## CsCl-type TlI (Pm-3m)
r2SCAN+rVV10 results
magnetic moment: 0.00 μB per atom

## In2TeSe4 (I4/m), As substitutional on Te (As_{Te})
r2SCAN+rVV10, against HSE06's band edges results
donor transition level below the conduction band minimum: 1.42 eV
acceptor charge transition level referenced to the VBM: 1.43 eV
energy separation between the deepest defect level and the nearest band edge: 0.63 eV

## Mg2Na3SbS6 (C2/m)
r2SCAN results
ε_STH − ε_VBM: 0.87 eV
EST (hole): 0.26 eV

## Ba3Nb4O12 (P4/mmm), ion: Cu, by: interstitial, directions: 1
a search for hops corrected in HSE06 (with a learned potential, which alone relaxed some or all structures) results
remark: here with no correction for the supercell's size
lowest barrier to long-range interstitial Cu migration with the HSE06 hybrid functional: 0.314 eV

## SnHg12 (Im-3)
r2SCAN+rVV10 results
average volume per atom: 24.8 Å³ per atom

## NiSc2Si3 (Fmmm)
r2SCAN results
average vacancy-set energy: 1.92 eV

## AgGaGeSe4 (I-4)
r2SCAN+rVV10 results
calculated density: 5.41 g/cm³
formation energy with respect to competing phases: -15 meV per atom
energy of cohesion: 3.45 eV/atom
expt.: AgGaGeSe4 (tetragonal, I-42d): density 5.389 g/cm³ (calculated from X-ray cell)

## W3NiB3 (Cmcm)
r2SCAN results
shear modulus: 215 GPa
tensile modulus: 535 GPa

## Al2Pt3Sr (P6/mmm)
r2SCAN results
shear modulus: 75 GPa
tensile modulus: 191 GPa

## Sb4Se3S3 (P21/m)
r2SCAN+rVV10 results
average volume per atom: 26.4 Å³ per atom

## Cu3AsS4 (Pmn21)
r2SCAN results
average volume per atom: 18.1 Å³ per atom
expt.: volume 18.27 Å³/atom (diffraction)

## CoYB5O10 (P21/c)
r2SCAN+U results
calculated density: 3.96 g/cm³
formation energy with respect to competing phases: -12 meV per atom

## Ni2GeO4(100) (Fd-3m)
HSE06, as a correction to r2SCAN+U+rVV10 results
remark: about 0.9 eV less on a face of like energy
ionisation potential at the HSE06 level: 8.23 eV
electron affinity χ of the lowest-energy surface calculated with HSE06: 4.29 eV

## Sn7Be8SiAs16 (I-4)
r2SCANh results
theoretical E_gap: 1.47 eV

## PdBiS (P213)
r2SCAN+rVV10 results
magnetic moment: 0.00 μB per atom

## M-YTaO4 (C2/c)
HSE06 results
theoretical minimum direct energy gap: 5.92 eV
expt.: optical gap 5.0 eV (single crystal, absorption edge from Tauc plots of polarized transmittance)